Computed values

crystal, space group, system, theory, remark, result, measured
(110)-oriented ReTe2 surface, "Pa-3, #205", film thickness 4.6 Å, GGA-PBE, doubtful: it includes the strain energy of another functional's geometry, surface energy γ 0.63 J m-2, -
K, Im-3m, "(111) surface, 21.4 Å film", PBE+D2, -, "near-Fermi-level density of states (DOS, window half-width ≈ 0.2 eV) 0.868 states/eV per atom", -
(100)-oriented B11 TiAg surface, "P4/nmm, #129", film thickness 5.7 Å, GGA-PBEsol, -, vacuum work function 3.72 eV, -
low cristobalite (SiO2), -, "neutral oxygen self-interstitial, 24 atoms/cell", GGA-PBEsol, -, calculated max. energy gap near EF 4.503 eV; calculated energy separation between the highest filled and lowest empty states 4.503 eV, undoped SiO2 (phase not stated): band gap 9.0 eV (indirect)
Sc3AlN4, C2/m, "neutral Sc vacancy (site 1 of 2), 32-atom cell, from the pure elements", SevenNet-l3i5 (machine-learned potential), -, E_f 7.33 eV, -
(010)-oriented Sn2Ge2C surface, "Cm, #8", film thickness 3.9 Å, GGA-PBE, -, VBM depth below vacuum 4.50 eV, -
SnSiO4, Cmmm, "(010) surface, 13.0 Å film", DFT-LDA, doubtful: it includes the strain energy of another functional's geometry, surface energy γ 1.54 J m-2, -
CoNiAl2, "P4/mmm, #123", -, MEAM (force field), doubtful: it relaxed to a cell whose proportions differ from the given one's by over 8%, volume per atom 11.8 Å³ per atom, -
B6PN5, "P31m, #157", "carbon replacing phosphorus, with 16.7% carbon", GGA-PBEsol, -, a-axis lattice constant 4.582 Å; unit-cell parameter c 4.386 Å; average distance from the impurity site to the 4 nearest atoms 1.618 Å; volume change per atom -1.944 %, -
TiAs2, Pnnm, "(010) surface, 16.4 Å film", GGA-PBEsol, -, vacuum work function 4.78 eV, -
diamond cubic Si, "Fd-3m, #227", -, DFT-LDA, -, volume per atom 19.6 Å³ per atom, "volume 20.02 Å³/atom (298 K, diffraction)"
(111)-oriented cuprite Cu2O surface, -, film thickness 10.0 Å, GGA-PBE, -, calculated Eg 0.52 eV, "bulk Cu2O (cuprite, Pn-3m): band gap 2.0 eV"
BaSrHfZrO6, "P4/nmm, #129", -, GGA-PBEsol, -, volume per atom 14.2 Å³ per atom, -
(010)-oriented TiNbAl6 surface, "C2/m, #12", film thickness 9.6 Å, r²SCAN, -, calculated Eg 0.00 eV, -
Cs2Ag2TiTe4, "P4_2/mcm, #132", -, PET-OMat-S+D3(BJ) (machine-learned potential), -, volume per atom 34.5 Å³ per atom, -
cubic AlN, "F-43m, #216", -, WC, -, volume per atom 10.5 Å³ per atom, AlN (P63mc): volume 10.43 Å³/atom (diffraction)
BaNbO3, "P6_3/mmc, #194", -, MACE-MPA-0 (machine-learned potential), -, C44 56.13 GPa; ν_VRH 0.314, -
(10-10)-oriented Ti2CN surface, "P-3m1, #164", film thickness 7.8 Å, AM05, -, "near-Fermi-level density of states (DOS, window half-width ≈ 0.2 eV) 0.635 states/eV per atom", -
Re2MoO9, Cmmm, "P substituting for O (site 4 of 4), 1 in 18", DFT-LDA, doubtful: it includes the strain energy of another functional's geometry, energy of substitution 7.45 eV, -
RuCoAl4, R-3m, "neutral Al vacancy (10-fold site), 24-atom cell, from the pure elements", MACE-MPA-0 (machine-learned potential), -, E_f 2.09 eV, -
(10-10)-oriented MnNiTe2 surface, "P-3m1, #164", film thickness 13.9 Å, MS2, doubtful, magnetization M 0.80 Bohr magnetons per atom, -
Zn3Se2S, "Imm2, #44", -, PET-OMAD-S+D3(BJ) (machine-learned potential), -, volume per atom 20.6 Å³ per atom, -
ScGaAl2N4, "Pm, #6", "oxygen replacing nitrogen (next to 1 Al, 2 Ga and 1 Sc), +1.6% biaxial strain in the (001) plane ({10-10} of the parent hexagonal lattice), 25% O doping", GGA-PBE, "doubtful: the moment doesn't fit the electron count, so bands are partly filled on this k-mesh", cell spin magnetic moment 0.653 Bohr magnetons; largest atomic spin magnetic moment 0.122 Bohr magnetons, -
MgP2TiS6, C2, "sheet, 2 layers", r²SCAN, not the ground state, magnetization M 0.20 Bohr magnetons per atom, -
ScVTe10, Amm2, "sheet, 1 layer", PBE+D3(BJ), -, largest atomic spin magnetic moment 1.080 Bohr magnetons, -
Ga3Al3As2Sb4, "P1, #1", "cadmium replacing aluminum (next to 2 As and 2 Sb), 1 in every 6 substituted", GGA-PBEsol, -, energy of substitution 0.62 eV, -
Mo5B2Si, "Fmmm, #69", "indium replacing silicon, 1 in every 4 substituted", GGA-PBEsol, -, a-axis lattice constant 8.559 Å; b-axis length 8.557 Å; unit-cell parameter c 11.09 Å; average distance from the impurity site to the 10 nearest atoms 2.699 Å; volume change per atom 2.230 %, -
wurtzite InP, P63mc, "(11-20) surface, 4.2 Å film", PBE+D4, -, electron affinity (EA) 3.58 eV, "InP (cubic, F-43m): electron affinity 4.4 eV"
BiSbSeTe2, -, two-dimensional structure, r²SCAN, -, VBM depth below vacuum 5.38 eV, -
HfTi2VO8, "Pm, #6", "neutral missing oxygen atom (site 6 of 8), 24-atom supercell, elemental reference states", r²SCAN, -, E_f 6.10 eV, -
Cd3HgSTe2Se, "Cm, #8", "neutral missing mercury atom, 32-atom supercell, elemental reference states", r²SCAN, -, E_f 2.20 eV, -
TiFeI6, R3, "sheet, 2 layers", rVV10, -, largest atomic spin magnetic moment 3.409 Bohr magnetons, -